Simulation summary

Q: What does LDA give for AgS4Sn2Y (P2/m) (-1% [001] uniaxial strain)?
A: The volume is 21.6 Å³/atom.

Q: What does rigid-ion Morse (force field) give for rhombohedral BaO3Ti (+0.5% [11-20] uniaxial strain) (remark: doubtful)?
A: The volume is 12.9 Å³/atom.
Measurements on unstrained BaO3Ti (R3m) find a volume of 12.85 Å³/atom (diffraction).

Q: What does SCAN+rVV10 give for Pb2AlTaO6 (Fm-3m)?
A: The volume is 11.9 Å³/atom.

Q: What does r²SCAN give for Cs2K2Cd2Te3Se (C2)?
A: The volume is 39.9 Å³/atom.